First-principles data

Crystal	Space group	System	Method	Remark	Result	lab value
Sr2NiUO6	#14	-	r2SCAN+U	-	atomic volume 13.6 Å³/atom	-
Li2CrMoS4	#10	-	r2SCAN	-	ρ 3.61 g/cm3; cohesive energy 4.14 eV/atom	-
CuAlP2S6	#163	-	r2SCAN+rVV10	-	formation energy per atom -0.53 eV/atom	-
Cu3O4	P21/c	-	PBE	-	net magnetization 0.10 μB/atom	-
CsBiF6	R-3	-	PBE0	-	formation energy per atom -2.29 eV/atom	-
β-TaRu	-	-	r2SCAN	-	ρ 14.84 g/cm3; cohesive energy 7.46 eV/atom; DOS(E_F) 0.99 per eV per atom	TaRu (L1_0, P4/mmm): density = 14.83 g/cm³
GdCrC2	#38	-	r2SCAN	-	formation energy per atom -0.21 eV/atom	-
CsK2P	#225	-	r2SCAN with spin-orbit coupling	-	bandgap computed using r2SCAN with SOC 1.78 eV	-
Ba2NdRuO6	#12	-	r2SCAN	4f moments left out	largest atomic magnetic moment 1.60 μB; magnetization 0.00 T; energy of the lowest non-ferromagnetic order relative to the ferromagnetic state -39 meV per magnetic atom	Ba2NdRuO6 (P21/c): ordered moment = 2.3 μB (powder, for Nd, 7 K, neutron diffraction)
RbYO2	#166	-	HSE06	-	computed minimum direct band gap 5.34 eV	-
LiLaTiO4	#129	-	r2SCAN+rVV10	-	incompressibility 129 GPa	-
LiBaAlSb2	#119	-	r2SCAN+rVV10	-	net magnetization 0.00 μB/atom	-
LiTlPdF6	#163	-	r2SCAN	-	formation energy per atom -2.05 eV/atom	-
BaCd2As2	#139	-	r2SCAN+rVV10	-	computed energy band gap 0.23 eV	BaCd2As2 (P-3m1): band gap = 0.73 eV (powder, photoluminescence)
SbCl3	#62	-	r2SCAN+rVV10	-	atomic volume 28.2 Å³/atom	-
TlCuFe2S4	#42	-	HSE06+D3	-	computed minimum direct band gap 1.98 eV; ρ 4.09 g/cm3	-
K2HgPb4	#121	-	HSE06	-	computed energy band gap 0.60 eV	-
Ca3Gd2Pb3	#193	-	r2SCAN+rVV10	-	formation energy per atom -0.70 eV/atom	-
Sc2HfCuP3	#187	-	PBE	-	net magnetization 0.00 μB/atom	-
Mn2AlTi3O8	#166	-	r2SCAN	-	atomic volume 10.8 Å³/atom	-
CaMn2P2	P-3m1	-	r2SCAN	-	largest atomic magnetic moment 3.84 μB; magnetization 0.00 T; energy of the lowest non-ferromagnetic order relative to the ferromagnetic state -404.7 meV per magnetic atom	ordered moment = 4.2 μB (for Mn, give or take 0.5, at a low temperature, by neutron diffraction, on a single crystal)
HfFeAs	#62	non-spin-polarized	r2SCAN	-	incompressibility 199 GPa	-
Ta3MoB4	#25	-	PBE	-	formation energy per atom -0.74 eV/atom	-
BaAu2F4	#123	-	r2SCAN+rVV10	-	formation energy per atom -2.21 eV/atom	-
BaGdThAs3	#156	-	r2SCAN+rVV10	-	formation energy per atom -1.60 eV/atom	-
Eu3Ge2	P4/mbm	-	PBE	-	ρ 7.02 g/cm3; energy above the convex hull of competing phases 51 meV atom⁻¹; cohesive energy 3.28 eV/atom; DOS(E_F) 1.41 per eV per atom	-
ZnMnCrO4	#15	-	r2SCAN+U	-	largest atomic magnetic moment 3.33 μB; magnetization 0.00 T; energy of the lowest non-ferromagnetic order relative to the ferromagnetic state -35 meV per magnetic atom	-
cubic perovskite BaSiO3	-	-	r2SCAN	-	atomic volume 10.9 Å³/atom	-
TlWSbO6	#46	temperature: 1200	PET-MAD, by heating in classical dynamics	-	transition temperature T_tr for the first symmetry change of the mean structure (uMLIP molecular dynamics) 712 K	-
Cs2HgTe2	#139	non-spin-polarized	PBE	-	formation energy per atom -0.80 eV/atom	-
Ca5MgB2N6	#65	-	r2SCAN	-	formation energy per atom -1.20 eV/atom	-
TlLuSe2	#166	-	vdW-DF-cx	-	formation energy per atom -1.33 eV/atom	-